{"compound": "Na2AgSb", "space_group": "Cmcm", "system": "Ge substituting for Sb, 25% Ge", "method": "HSEsol", "computed widest gap near the Fermi level [eV]": 0.605, "computed gap between filled and empty levels [eV]": 0.000}
{"compound": "trigonal ordered In0.75Ga0.25Se", "space_group": "P3m1, No. 156", "method": "PBE0@PBE", "computed widest gap near the Fermi level [eV]": 1.630, "computed gap between filled and empty levels [eV]": 1.630}
{"compound": "monoclinic NbYO4", "space_group": "P2_1, No. 4", "system": "neutral Nb on the Y site (Nb_Y), calculated in a cell of 24 atoms", "method": "DFT (PBE)", "remark": "doubtful", "computed widest gap near the Fermi level [eV]": 2.579, "expt.": "undoped NbYO4 (monoclinic fergusonite, C2/c): band gap 4.55 eV (powder, UV-vis diffuse reflectance)"}
{"compound": "trigonal Al3AsSb2", "space_group": "P3m1, No. 156", "system": "substitutional Ge on the Sb site (Ge_Sb) (site 2 of 2), Ge doping level: 12.5%", "method": "WC", "computed widest gap near the Fermi level [eV]": 0.444, "computed gap between filled and empty levels [eV]": 0.000}
{"compound": "zinc blende AlP", "system": "substitutional As on the P site (As_P), substitution level 1/16", "method": "PBE0@PBE", "computed widest gap near the Fermi level [eV]": 2.823, "computed gap between filled and empty levels [eV]": 2.823, "expt.": "undoped AlP (adamantine, F-43m): band gap 2.41 eV (300 K)"}
{"compound": "Bi3SbSe3Te3", "system": "neutral vacancy on the Te sublattice (V_Te) (next to 3 Bi) in a sheet, calculated in a cell of 20 atoms", "method": "HSE06 hybrid DFT", "computed widest gap near the Fermi level [eV]": 0.568, "computed gap between filled and empty levels [eV]": 0.391}
{"compound": "cubic In4ZnCdO8", "space_group": "F-43m, No. 216", "method": "DFT-LDA", "computed widest gap near the Fermi level [eV]": 0.980, "computed gap between filled and empty levels [eV]": 0.980}
{"compound": "4H-SiC", "system": "substitutional B on the C site (B_C) (site 1 of 2), substitution level 1/16", "method": "BLYP", "computed widest gap near the Fermi level [eV]": 1.781, "computed gap between filled and empty levels [eV]": 0.000, "expt.": "undoped SiC (4H, P63mc): band gap 3.2 eV (scanning tunnelling spectroscopy)"}
{"compound": "hexagonal GaTlSeTe", "space_group": "P-6m2, No. 187", "system": "substitutional Sn on the Ga site (Sn_Ga), substitution level 1/8", "method": "DFT-LDA", "computed widest gap near the Fermi level [eV]": 0.202, "computed gap between filled and empty levels [eV]": 0.000}
{"compound": "ZnSiN2", "space_group": "R3m", "system": "neutral O interstitial, 28-atom cell", "method": "DFT (PBEsol)", "computed widest gap near the Fermi level [eV]": 1.516, "computed gap between filled and empty levels [eV]": 0.000}
{"compound": "trigonal Zn2CdTe3", "space_group": "P3m1, No. 156", "method": "DFT (PBEsol)", "computed widest gap near the Fermi level [eV]": 0.809, "computed gap between filled and empty levels [eV]": 0.809}
{"compound": "Bi2Sb2SeTe2S3", "system": "sheet", "method": "HSE06@PBE", "computed widest gap near the Fermi level [eV]": 0.782, "computed gap between filled and empty levels [eV]": 0.782}
{"compound": "perovskite BaZrS3", "space_group": "Pnma", "method": "rSCAN", "computed widest gap near the Fermi level [eV]": 1.351, "computed gap between filled and empty levels [eV]": 1.351, "expt.": "band gap 1.78 eV (powder, diffuse reflectance)"}
{"compound": "Cd3SeTe2", "space_group": "P3m1", "system": "neutral Cd vacancy (next to 4 Te), 24-atom cell", "method": "DFT (PBE)", "computed widest gap near the Fermi level [eV]": 0.429, "computed gap between filled and empty levels [eV]": 0.000}
{"compound": "Bi2Te2S", "system": "neutral vacancy on the Te sublattice (V_Te) in a sheet, calculated in a cell of 35 atoms", "method": "HSEsol", "computed widest gap near the Fermi level [eV]": 1.161, "computed gap between filled and empty levels [eV]": 1.161}
{"compound": "zinc-blende GaAs", "space_group": "F-43m", "method": "LAK", "computed widest gap near the Fermi level [eV]": 0.980, "computed gap between filled and empty levels [eV]": 0.980, "expt.": "band gap 1.42 eV (cubic, direct)"}
{"compound": "theta-Al2O3", "method": "HSE06+D3(BJ)-ATM", "computed widest gap near the Fermi level [eV]": 6.273, "computed gap between filled and empty levels [eV]": 6.273, "expt.": "band gap 7.4 eV (θ)"}
{"compound": "NaPSe2", "space_group": "C2/m", "method": "SCAN", "computed widest gap near the Fermi level [eV]": 0.730, "computed gap between filled and empty levels [eV]": 0.730}
{"compound": "monoclinic GaP", "space_group": "C2/m, No. 12", "system": "neutral Ga self-interstitial (Ga_i), biaxially strained by -1% in the (11-20) plane, cell of 36 atoms", "method": "DFT (PBEsol)", "computed widest gap near the Fermi level [eV]": 0.752, "computed gap between filled and empty levels [eV]": 0.000, "expt.": "undoped GaP (F-43m): band gap 2.26 eV (300 K)"}
{"compound": "hexagonal ordered Mo0.5W0.5Se2", "space_group": "P-6m2, No. 187", "system": "substitutional S on the Se site (S_Se) (next to 3 W), substitution level 1/16", "method": "PBE+D3(BJ)", "computed widest gap near the Fermi level [eV]": 0.788, "computed gap between filled and empty levels [eV]": 0.788, "expt.": "Mo0.5W0.5Se2 (monolayer, P63/mmc): optical gap 1.65 eV (monolayer, 12 K, photoluminescence)"}
{"compound": "hexagonal ordered Ge1.5Si1.5N4", "space_group": "P-6, No. 174", "system": "neutral vacancy on the N sublattice (V_N) (next to 3 Ge), calculated in a cell of 28 atoms", "method": "r2SCAN meta-GGA", "computed widest gap near the Fermi level [eV]": 1.678, "computed gap between filled and empty levels [eV]": 0.000}
{"compound": "cubic BiNaF6", "space_group": "Fm-3m, No. 225", "system": "neutral vacancy on the Na sublattice (V_Na), calculated in a cell of 32 atoms", "method": "HSE06 hybrid DFT", "computed widest gap near the Fermi level [eV]": 4.299, "largest spin moment on one atom [μB]": 0.125}
{"compound": "spinel Al2CdO4", "system": "substitutional Ga on the Cd site (Ga_Cd), substitution level 1/8", "method": "DFT-LDA", "computed widest gap near the Fermi level [eV]": 2.594, "computed gap between filled and empty levels [eV]": 0.000}
{"compound": "trigonal AlGa5N6", "space_group": "P3m1, No. 156", "method": "PBEsol+D3", "computed widest gap near the Fermi level [eV]": 2.237, "computed gap between filled and empty levels [eV]": 2.237}